First-principles data

Crystal & Symmetry & System & Theory & Remark & Result & expt. \\
\hline
HfPtPdCu & I-4m2 & +2.4% biaxial strain in the (001) plane & PBEsol & - & lowest zone-center optical phonon frequency (negative if imaginary) 123.1 1/cm & - \\
Sc4As3S & Cmmm, No. 65 & at the lattice parameters of Sc4As3Se & LDA & - & calculated Eg 0.0 eV & - \\
dicalcium cuprate (Ca2CuO3) & Immm, No. 71 & uniaxial strain ε = +1% along [001] & HSE06 & - & average volume per atom 13 Å^3/atom & unstrained Ca2CuO3 (Immm): volume = 12.56 Å³/atom (diffraction) \\
zirconium trisulfide (ZrS3) & P21/m, No. 11 & uniaxial strain ε = -1% along [100] & HSE06+D3 & - & lowest zone-center optical phonon frequency (negative if imaginary) 76.81 1/cm & - \\
Pt5Se6Te4 & P3m1 & at 2 GPa & HSE06+D3(BJ) & - & average volume per atom 20 Å^3/atom & - \\
Mg2Si & Fm-3m & -1.5% biaxial strain in the (110) plane & B3LYP & - & calculated Eg 1.1 eV & unstrained Mg2Si (antifluorite, Fm-3m): band gap = 0.77 eV (0 K, indirect) \\
Cr2MoCo & Fm-3m, No. 225 & - & MACE-MPA-0 (machine-learned potential) & - & bulk modulus B0 203 GPa & - \\
Mg4LaY & F-43m & -4.5% biaxial strain in the (110) plane, other dimensions held & PET-MAD-S 1.6 (machine-learned potential) & - & lowest zone-center optical phonon frequency (negative if imaginary) 91.13 1/cm & - \\
NaKH2 & R3m, No. 160 & - & PBEsol & - & average volume per atom 18 Å^3/atom & - \\
ScSbSe & P4/nmm, No. 129 & uniaxial strain ε = +3% along [001] & WC & - & density of states N(E) averaged over approximately EF ± 0.2 eV 0.436 states/eV per atom & - \\
Ag5Sn & C2 & -1% biaxial strain in the (100) plane & PET-MAD-S 1.6 (machine-learned potential) & without LO-TO splitting & highest-frequency Γ mode without LO–TO splitting 160 1/cm & - \\
Mo2SnP & Pmn21 & - & PBEsol & - & Debye temperature ΘD from the average sound velocity 395.0 K & - \\
Ta3Mg & P4/mmm, No. 123 & - & GAM & - & density of states N(E) averaged over approximately EF ± 0.2 eV 0.764 states/eV per atom; average band velocity magnitude at EF 3.674 10⁵ m/s; isotropic shear modulus μ (Hill approximation) 81.44 GPa; Young's modulus E in the Hill approximation 204.9 GPa; single-crystal elastic constant C11 223.2 GPa; single-crystal elastic constant C12 129.7 GPa & - \\
Sc3Zn2Sn & P4/mmm, No. 123 & - & HSE06 & doubtful: it includes the strain energy of another functional's geometry & enthalpy of formation -0.5 eV/atom & - \\
Mo2AlRh & Pmm2, No. 25 & - & mBEEF & - & density of states N(E) averaged over approximately EF ± 0.2 eV 0.573 states/eV per atom; average band velocity magnitude at EF 3.807 10⁵ m/s & - \\
Mg3Zr2 & R-3m & +1% biaxial strain in the (0001) plane & r²SCAN & - & unit-cell edge length a 3.259 Å; lattice constant c 38.68 Å; density ρ 3.576 g/cm^3; average nearest-neighbour interatomic distance 3.149 Å; shortest Mg–neighbor distance in the first coordination shell 3.196 Å; longest center-to-vertex distance in the Mg coordination polyhedron 3.259 Å & - \\
HfPtNiSi2 & I-4m2 & - & PET-OMat-S (machine-learned potential) & - & single-crystal elastic constant C44 66.30 GPa; ν_VRH 0.348 & - \\
Rh2IrCu3 & Amm2, No. 38 & - & HSE06 & - & calculated Eg 0.0 eV & - \\
SiC & Cmmm & at 6 GPa & rev-vdW-DF2 & doubtful: the k-mesh, or the interpolation on it, may be too coarse; without LO-TO splitting & highest-frequency Γ mode without LO–TO splitting 1439 1/cm & SiC (3C (zinc blende), F-43m) at ambient pressure: highest zone-centre phonon = 797.5 cm⁻¹ (292 K, FTIR reflectance) \\
Pd7Cd & Fm-3m, No. 225 & - & PBEsol & - & lowest zone-center optical phonon frequency (negative if imaginary) 97.36 1/cm & - \\
BaSrCa2As2O & I4mm & - & MACE-MPA-0 (machine-learned potential) & - & average volume per atom 26 Å^3/atom & - \\
GaAlN2 & Cm & - & HISS & - & calculated min. direct gap 5.356 eV & - \\
zinc hexafluorostannate (ZnSnF6) & R-3, No. 148 & (0001) in-plane biaxial strain of +3%, no out-of-plane cell relaxation & r²SCAN & - & static relative permittivity 6 & - \\
hexagonal LiO & P63/mmc & +2% biaxial strain in the (11-20) plane, other dimensions held & r²SCAN & - & lowest zone-center optical phonon frequency (negative if imaginary) 117.3 1/cm; direction-averaged optical dielectric constant 2.842; n_avg (long-wavelength limit, mean over directions) 1.686 & - \\